DFT results

HSE06 predicts that cubic hafnium tungstate has a theoretical E_gap of 5.52 eV.
r2SCAN+rVV10 predicts that orthorhombic ZnGeAsP (#24) has an incompressibility of 80 GPa.
r2SCAN predicts that Sn5Se7 (C2/m) has a G of 16 GPa and a Young's modulus of elasticity of 40 GPa.
HSE06 gives monoclinic GaAl₂P₃ (#9) a theoretical minimum direct energy gap of 2.61 eV.
r2SCAN predicts that a (10-17)-oriented rhombohedral La₂PSe surface (#166) has a surface energy σ of 0.86 J/m2.
r2SCAN predicts that Mg3ZnTe4 (P-43m) has an incompressibility of 40 GPa.
Boltzmann equation in r2SCAN+rVV10, with Au's mass set to 91.2 gives orthorhombic Zr₃AuS (#63) (temperature: 300, mass of: Au, mass: 91.2) (remark: without scattering by electrons; metallic, and in good metals electrons carry most of the heat; the lattice part leaves out scattering by electrons, so may be too high) an orientation-averaged phonon thermal conductivity at 300 K from the Boltzmann transport equation using r²SCAN and a modified mass for one element of 3.85 W m-1 K-1, a largest eigenvalue of κ_lat (r2SCAN, phonon BTE, T = 300 K, one element's mass altered) of 4.79 W m-1 K-1, a κ_lat along the lowest-conductivity axis (T = 300 K, BTE, r²SCAN, mass of one atomic species changed) of 2.57 W m-1 K-1, a κ_lat anisotropy ratio (max/min) at 300 K from the r2SCAN phonon BTE with mass substitution on a single element of 1.87, a direction-averaged κL at 300 K without isotope scattering (r2SCAN phonon BTE, modified atomic mass for one element) of 4.01 W m-1 K-1 and a κph,a (300 K, r2SCAN BTE, modified mass for one atomic species) of 4.21 W m-1 K-1.
strained cells' levels (r2SCAN, without spin-orbit coupling) gives tetragonal ordered Mg₀.₅Cd₀.₅Te (#115) a deformation potential constant for holes of 2.0 eV.
isotropic Eliashberg theory in r2SCAN predicts that hafnium tin carbide MAX phase has a superconducting transition temperature from isotropic Eliashberg theory of 0.4 K.
r2SCAN gives tetragonal PbLaO (#129) a formation enthalpy of -2.35 eV per atom.
r2SCAN+rVV10 predicts that a (101)-oriented tetragonal LaCu₂Sb₂ surface (#129) has a vacuum work function of 3.23 eV.
Meep, on r2SCAN with the gap of HSE06 gives tetragonal ZnAl₂GeN₄ (#121) an efficiency η of a metalens zone (λ = 365 nm) of 74.4 %.
r2SCAN predicts that trigonal magnesium antimonate (MgSb₂O₆) (#162) has a formation enthalpy of -1.88 eV per atom. Measurements on MgSb2O6 (bystromite (tetragonal), P42/mnm) find a formation enthalpy of -1743 kJ/mol (powder, 298.15 K, high-temperature oxide melt solution calorimetry).
r2SCAN+U, with HSE06's ε∞ gives monoclinic Li₄V₇O₁₂ (#4) a maximum zone-center phonon frequency with LO-TO splitting of 736 cm-1 and a maximum refractive index n over all polarization directions of 2.81.
phonons alone in r2SCAN, at 300 K predicts that orthorhombic MgTi₄N₅ (#71) has a mean free path of conduction electrons at 300 K with the r2SCAN meta-GGA of 3.8 nm.
r2SCAN predicts that a (041)-oriented orthorhombic CaNiGa₂ surface (#63) (spin polarisation off) has a surface energy σ of 1.04 J/m2.